Calculations on Ir5Ni3Ge4 [Pmm2] (at 6 GPa) with DFT-PBEsol yield a N(E) within ~0.4 eV of EF of 0.562 states/eV per atom. With MACE-MPA-0 (machine-learned potential), we obtain for GaAlPSb [P3m1] a VRH shear modulus G of 30.91 GPa, a VRH Young's modulus of 79.39 GPa, a single-crystal elastic constant C11 of 97.29 GPa, a single-crystal elastic constant C12 of 43.18 GPa, a single-crystal elastic constant C13 of 35.72 GPa and a single-crystal elastic constant C33 of 130.0 GPa. With DFT (LDA), we obtain for potassium silicofluoride [Fm-3m] (+1% biaxial strain in the (111) plane, other dimensions held) (remark: without LO-TO splitting) a highest Γ-point phonon frequency of 745 cm⁻¹. In experiments on unstrained K2SiF6 (cubic, Fm-3m), the highest zone-centre phonon is 722 cm⁻¹ (powder, infrared and INS). With DFT-PBE, we obtain for W3Mo2 [Fmmm] a N(E) within ~0.2 eV of EF of 0.548 states/eV per atom. Calculations on B2 CoFe with rSCAN yield a net spin moment of 2.4 μ_B/atom. When it is measured, the saturation moment per atom is 2.35 μB (CuZn type, 0 K, ordered state). Calculations on InTe [Fm-3m] (-2.4% biaxial strain in the (001) plane) with PBE+D3(BJ) yield a N(E) within ~0.2 eV of EF of 0.415 states/eV per atom, a Fermi-surface average of vF of 10.24 10⁵ m/s, an energy relative to the unstrained structure of 11.97 meV per atom and an average in-plane stress (tensile positive) of -2.698 GPa. Calculations on NaAlSi [P4/nmm] (+2.25% biaxial strain in the (001) plane) with DFT-r2SCAN yield a N(E) within ~0.2 eV of EF of 0.124 states/eV per atom, an energy relative to the unstrained structure of 6.760 meV per atom and an average in-plane stress (tensile positive) of 2.278 GPa. With DFT-PBE, we obtain for BaFe2As4 [Fddd] a maximum atom-resolved spin moment of 0.920 Bohr magnetons. Calculations on RhIr3O8 [Cmmm] with DFT-PBEsol yield a first-shell Rh bond distance (max.) of 1.989 Å. Calculations on Dy7Fe4Sn13 [P4/m] with DFT-PBE yield a volume of 24 Å³/atom. Calculations on Ca5Ga2As6 [Pbam] (at 2 GPa) with DFT-r2SCAN yield a calculated bandgap of 0.4 eV. With SCAN, we obtain for B2 ScAl [Pm-3m] a N(E) within ~0.2 eV of EF of 0.378 states/eV per atom and a Fermi-surface average of vF of 4.892 10⁵ m/s. With r²SCAN+rVV10, we obtain for α-germanium(II) sulfide a volume of 21 Å³/atom. When it is measured, the volume is 20.48 Å³/atom (diffraction). With PBE+D3(BJ), we obtain for 3R-molybdenum(IV) sulfide [R3m] (+1.2% uniaxial strain along [11-20]) a volume of 17 Å³/atom. Measurements on unstrained MoS2 (R3m) find a volume of 17.68 Å³/atom (diffraction). With DFT-PBE, we obtain for Sr3MgNb2O9 [P-3m1] a VRH shear modulus G of 77.57 GPa, a VRH Young's modulus of 195.3 GPa, a single-crystal elastic constant C11 of 243.6 GPa, a single-crystal elastic constant C12 of 83.13 GPa and a single-crystal elastic constant C13 of 78.87 GPa. With r²SCAN+rVV10, we obtain for KFe2Hg9 [P6/mmm] a calculated bandgap of 0.0 eV.